ZrVNi$_{2}$Ge$_{4}$ in P4mm, no. 99 by MACE-MPA-0 (machine-learned potential) -> V/N 15.3 A^3/atom
Sc$_{5}$C in R$\bar{3}$m, no. 166 by r2SCAN -> V/N 21.6 A^3/atom
LiAgAl$_{2}$S$_{4}$ in I$\bar{4}$, no. 82 by r2SCAN+D3(BJ) -> V/N 20.2 A^3/atom
MgGeBi$_{2}$ in I$\bar{4}$2d, no. 122 by N12 -> V/N 34.5 A^3/atom
Sc2Zr2SiGe3As4 in Fmm2 by PBEsol -> V/N 18.3 A^3/atom
CsBa$_{2}$F$_{5}$ in I4/mmm, no. 139 by rev-vdW-DF2 -> V/N 21.8 A^3/atom
D019 Fe3Sn in P63/mmc, +2.4% biaxial strain in the (0001) plane by PBEsol -> V/N 13.6 A^3/atom; vs expt.: unstrained Fe3Sn (P63/mmc): volume 13.98 Å³/atom (diffraction)
Ta3Zr3CN2 in P3m1 by r2SCAN -> V/N 14.9 A^3/atom